compound  space group  case  theory  remark  result  lab value
YTaN2O  P4mm  at 10 GPa  HLE17  -  electron effective mass 0.25 electron masses  -
CrTe2 (chromium ditelluride)  Pnnm  biaxially strained by +1% in the (001) plane, cell otherwise fixed  GGA-PBEsol  not the ground state  magnetic moment 0.00 μB per atom  unstrained CrTe2 (P-3m1): saturation moment per atom = 0.5667 μB
ZrS3 (zirconium trisulfide)  Cmcm  under uniaxial strain of +1.5% in the [001] direction, other dimensions fixed  LDA  -  calculated band gap 0.92 eV  unstrained ZrS3 (ZrSe3 type, P21/m): optical gap = 2.08 eV (single crystal, indirect exciton gap, E perpendicular to b, optical absorption)
In3AlNAs3  P3m1  +2.4% biaxial strain in the (0001) plane  GGA-PBEsol  -  energy relative to the unstrained cell 10.46 meV/atom; mean in-plane stress, positive in tension 2.854 GPa  -
C6H6B2F2O4  P-1  -  ωB97X  -  calculated band gap 9.10 eV  -
La4GeAsSe2  Imma  Imma order with 62% unlike pairs  r²SCAN  -  density of states within about 0.4 eV of the Fermi level 0.302 states/eV per atom; energy relative to the P2/m order 4.502 meV/atom  -
Rb2PbF2I4  I4/mmm  on the lattice of Cs2PbF2I4  LDA  -  electron effective mass 0.45 electron masses  -
TiHf2Zr3Ge2P  Amm2  Amm2 ordering, 33% unlike pairs  GGA-PBEsol  -  density of states within about 0.4 eV of the Fermi level 0.460 states/eV per atom; energy relative to the Amm2 order with 67% unlike pairs 4.082 meV/atom  -
Ga7AlS8  P3m1  +2% biaxial strain in the (0001) plane  MACE-MPA-0+D3(BJ) (machine-learned potential)  -  volume 23.0 Å³ per atom  -
TaMoCo8Al2  P3m1  -  GGA-PBEsol  -  magnetic moment 0.22 μB per atom  -
C6H8O4  P1  biaxial ε∥ = +1.2%, (010) plane  HSE06+D3  -  calculated band gap 4.84 eV  -
CoV  P4/nmm  -  HSE  doubtful  density of states within about 0.2 eV of the Fermi level 0.461 states/eV per atom; spin polarisation near the Fermi level -20.68 %; largest spin moment on one atom 1.862 μB  -